DFT results

rigid-ion Morse (force field) run on kyanite (Al2SiO5) in P-1, +1.5% strain applied along the [010] axis finished: mean atomic volume = 9 Å³/atom; vs experiment: unstrained Al2SiO5 (P-1): volume 9.19 Å³/atom (diffraction)
PBEsol run on K5CuAs2 in R-3m (remark: doubtful) finished: directionally averaged hole effective mass (harmonic mean) = 3.101 m0
r2SCAN run on Ta3Co5 in Cmmm, at 4 GPa finished: first-shell Ta bond distance (max.) = 2.965 Å, volume change = -1.543 %
rSCAN run on CTe2 in Pbcn (remark: doubtful: it includes the strain energy of another functional's geometry) finished: structural energy difference relative to the Pa-3 form = 5.73 meV atom⁻¹
PET-OMat-S (machine-learned potential) run on Ti3CoPd2Ge3 in Amm2 finished: bulk modulus B_0 = 150 GPa
HISS run on 2H-NbSe2, +4.5% strain applied along the [1-100] axis finished: calculated band gap E_g = 0.0 eV; vs experiment: unstrained NbSe2 (2H, P63/mmc): band gap 0 eV (a metal, no gap)
PBEsol+DMFT run on VSn2 in I4/mcm finished: largest persistent d-electron local moment in the paramagnet = 0.603 μB, largest unscreened (instantaneous) d-shell local moment = 2.007 μB, QP mass enhancement = 1.542
PBEsol run on Ca2AlSbO6 in Fm-3m finished: ε(0) = 162
WC run on rocksalt InN in Fm-3m (remark: doubtful: it includes the strain energy of another functional's geometry) finished: heat of formation = 0.0 eV per atom; vs experiment: InN (wurtzite, P63mc): formation enthalpy -4.6 kcal/mol (298 K)
optB88-vdW run on 2H-TaSe2 in P63/mmc finished: electronic density of states near the Fermi level (within about 0.2 eV) = 0.834 states/eV per atom
optB88-vdW run on hexagonal PdTe, +2.25% [1-100]/[0001] shear strain finished: electronic density of states near the Fermi level (within about 0.2 eV) = 0.525 states/eV per atom, average v_F = 5.573 10⁵ m/s, strain energy E_s = 0.700 meV atom⁻¹, shear stress component = 0.467 GPa
PET-OMat-S (machine-learned potential) run on IrPd3Ge2Si2 in P4mm (remark: without LO-TO splitting) finished: highest Γ-point phonon frequency = 383 1/cm